First-principles data

According to DFT-PBEsol, YGa2 (space group P6/mmm, no. 191) (+2.4% (0001) biaxial strain) (remark: without LO-TO splitting) has a top zone-centre optical mode of 251 cm⁻¹.
According to DFT-r2SCAN, hcp Mg (remark: doubtful) has a mean Fermi speed of 9.240 10⁵ m/s.
According to DFT (LDA), C15 ScAl2 has an electronic DOS in a window of about ±0.2 eV centered on the Fermi energy of 0.629 states/eV per atom.
According to PET-OMAD-S (machine-learned potential), BaBi3 (space group Pm-3m, no. 221) has an aggregate compressional wave velocity V_P of 2.720 km s⁻¹, a transverse acoustic velocity v_T in polycrystalline form of 1.446 km s⁻¹ and a Debye temperature from elastic wave velocities of 150.9 K.
At the GLLB-SC level, ScAlN2 (space group R-3m) (+1.6% biaxial strain in the (0001) plane, other dimensions held) shows an orientationally averaged effective hole mass (harmonic average) of 0.530 m₀.
According to SevenNet-l3i5 (machine-learned potential), SiGe (space group P-6m2) (-1.2% biaxial strain in the (10-10) plane) has a mean atomic volume of 21.6 Å3/atom.
At the DFT-PBE level, kotulskite (PdTe) (space group P63/mmc, no. 194) (pressurized to 1 GPa) shows a mean atomic volume of 21.8 Å3/atom. In experiments on PdTe (P63/mmc) at ambient pressure, the volume is 21.17 Å³/atom (diffraction).
According to RPBE, Mg5Cd (space group P-62m, no. 189) has an electronic DOS in a window of about ±0.4 eV centered on the Fermi energy of 0.356 states/eV per atom and a frequency of the highest optical mode at Γ in the computed cell of 253.5 cm⁻¹.
According to DFT-PBEsol, alpha-LiGaO2 has an elastic stiffness constant C33 of 210.8 GPa, an elastic stiffness constant C44 of 52.37 GPa, a ν_VRH of 0.246, an aggregate compressional wave velocity V_P of 6.888 km s⁻¹, a transverse acoustic velocity v_T in polycrystalline form of 3.998 km s⁻¹ and a Debye temperature from elastic wave velocities of 638.3 K. In the lab, LiGaO2 (orthorhombic, class 2mm, Pna21) shows a transverse speed of sound of 3500 m/s (piezoelectrically stiffened shear mode v4D).
At the DFT-PBEsol level, HfRhCoAl (space group P4mm, no. 99) shows a calculated E_g of 0.00 eV.
According to DFT-PBEsol, B2 W0.5Mo0.5 (remark: doubtful) has a mean Fermi speed of 5.948 10⁵ m/s.
At the DFT-PBEsol level, B3 ZnO (+2% biaxial strain in (001), no Poisson relaxation) shows a CBM effective mass of 0.11 m₀. Experiment gives unstrained ZnO (wurtzite, P63mc) an electron mass of 0.27 m_e.
At the DFT-PBEsol level, hexagonal La2O3 (pressurized to 6 GPa) shows a cell length a of 3.880 Å, a lattice constant c of 5.855 Å, a density of 7.086 g/cm³, a mean NN distance of 2.394 Å, a shortest bond length from La to its first coordination sphere of 2.331 Å and a longest La bond length in the first coordination shell of 2.649 Å. As measured, La2O3 (P-3m1) at ambient pressure has a = 3.935, c = 6.128 Å. As measured, La2O3 (hexagonal, P-3m1) at ambient pressure has a density of 6.565 g/cm³.
According to PBE+D4, rock-salt NaBr (pressurized to 6 GPa) has a mean atomic volume of 22.0 Å3/atom. Experimentally, NaBr (Fm-3m) at ambient pressure has a volume of 26.64 Å³/atom (diffraction).
At the DFT-PBEsol level, antifluorite Li2Se (space group Fm-3m, no. 225) (pressurized to 3 GPa) shows an orientationally averaged effective hole mass (harmonic average) of 0.536 m₀, a modulus of rigidity (Hill average) of 29.87 GPa, a Hill Young's modulus E_H of 73.91 GPa, an elastic stiffness constant C11 of 81.48 GPa and an elastic stiffness constant C12 of 29.54 GPa.
At the DFT-r2SCAN level, B2 ScMg (space group Pm-3m) shows a resistivity ρ at 300 K of 21.8 μΩ-cm.